DFT results

| Formula | Symmetry | Case | Method | Remark | Result | measured |
|---|---|---|---|---|---|---|
| Al2Sc5N7 | No. 166 | +1.5% (0001) biaxial strain | HISS | - | computed E_g 1.9 eV | - |
| Hg3BeS2Se2 | No. 42 | +2% (001) biaxial strain | PBEsol | - | volume 24 A^3/atom | - |
| AgH4MoNO4 | No. 82 | - | HSE06+D3 | - | lowest zone-centre optic mode frequency (negative when imaginary) -103.5 cm⁻¹ | - |
| chalcopyrite MgSiN2 | I-42d | +2% biaxial strain in the (001) plane | PBEsol | - | elastic strain energy 3.911 meV atom⁻¹; ⟨σ_∥⟩ (tension positive) 2.950 GPa | - |
| Mg4PbSeTe4 | No. 139 | at a pressure of 4 GPa | HSE06 | - | computed E_g 0.9 eV | - |
| MgZrIrAl | F-43m | - | LDA | - | CBM effective mass 1.20 mₑ | - |
| ordered GaTe0.5S0.5 | No. 186 | - | r2SCAN+D3(BJ) | - | harmonic mean of the directional hole effective masses 0.309 mₑ | - |
| Pb3TeSe8 | No. 166 | - | rVV10 | without LO-TO splitting | top zone-centre optical mode 158 cm⁻¹ | - |
| ScTaO4 | P2/c | on the lattice of ScBiO4 | PBEsol | without LO-TO splitting | top zone-centre optical mode 744 cm⁻¹ | - |
| GaPS2Se2 | No. 1 | - | HSE06 | - | computed minimum direct band gap 3.365 eV | - |
| Al6Cu2Ru3Fe | No. 107 | - | HSE06 | - | computed E_g 0.0 eV | - |
| GaY2La | No. 123 | - | r2SCAN | - | ρλ figure of merit for basal-plane transport 14.24 10⁻¹⁶ Ω m²; bulk resistivity × MFP, c direction 20.56 10⁻¹⁶ Ω m² | - |
| ordered CdSe0.5S0.5 | No. 156 | - | r2SCAN | - | volume 27 A^3/atom | - |
| ZnSr5O6 | No. 12 | - | rigid-ion Morse (force field) | - | G_Hill 41.21 GPa; Young's modulus E in the Hill approximation 104.5 GPa; Poisson's ratio from the Hill-averaged bulk and shear moduli 0.269; polycrystalline P-wave velocity 4.976 km s⁻¹; isotropic aggregate V_S 2.799 km s⁻¹; Debye characteristic temperature from elastic data 369.7 K | - |
| NbSc2KO6 | No. 12 | - | HSE06 | - | computed minimum direct band gap 4.902 eV | - |
| Zn2AgBa | No. 160 | - | r2SCAN | - | near-Fermi-level density of states (DOS, window half-width ≈ 0.2 eV) 0.548 states/eV per atom; mean carrier speed at the Fermi energy 5.742 10⁵ m/s; direction-averaged ω_p 5.033 eV; ω_p (basal plane) 5.886 eV; free-carrier plasma energy in the c direction 2.588 eV; direction-averaged resistivity scaling figure of merit (ρ_0λ) 15.43 10⁻¹⁶ Ω m² | - |
| Li3PSe4 | No. 215 | with the lattice vectors of Li3PS4 | revTPSS | - | computed minimum direct band gap 2.116 eV | - |
| Sn2SiS2Se4 | P3m1 | - | r2SCAN+rVV10 | - | formation energy -0.4 eV per atom | - |
| Sn2Be2PAs3 | No. 5 | +1.5% (001) biaxial strain | PET-OMAD-S (machine-learned potential) | without LO-TO splitting | top zone-centre optical mode 539 cm⁻¹ | - |
| WF5 | No. 15 | +1.2% (001) biaxial strain | r2SCAN+rVV10 | - | lowest zone-centre optic mode frequency (negative when imaginary) 64.80 cm⁻¹ | - |
| rhombohedral NbLiO3 | No. 161 | ε_[0001] = +1.2%, uniaxial | PBEsol | - | lowest zone-centre optic mode frequency (negative when imaginary) 148.6 cm⁻¹; directionally averaged lattice thermal conductivity κ_L at room temperature 3.973 W/mK; basal-plane (⊥ c) lattice thermal conductivity at room temperature 3.524 W/mK; lattice thermal conductivity in the c direction at room temperature 4.870 W/mK; average lattice thermal conductivity of the isotopically pure crystal at room temperature 3.979 W/mK | unstrained NbLiO3 (R3c): thermal conductivity = 0.042 W/(cm K) (300 K), thermal conductivity = 4.5 W/(m K) (single crystal, in the basal plane, 300 K), thermal conductivity = 4.4 W/(m K) (single crystal, along c, 300 K) |
| CuPd2Zn | No. 225 | - | HSE03 | - | lowest zone-centre optic mode frequency (negative when imaginary) 153.4 cm⁻¹ | - |
| In5MgO8 | No. 216 | - | PBEsol | - | near-Fermi-level density of states (DOS, window half-width ≈ 0.4 eV) 0.078 states/eV per atom; G_Hill 48.75 GPa; Young's modulus E in the Hill approximation 131.0 GPa; c11 190.2 GPa; c12 114.3 GPa; c44 57.61 GPa | - |
| HfS3 | No. 11 | uniaxial strain ∥ [010]: +4.5%, transverse dimensions constant | SOGGA11-X | - | computed E_g 3.9 eV | unstrained HfS3 (monoclinic P2_1/m, P21/m): band gap = 2.45 eV (single crystal, UV-VIS absorption) |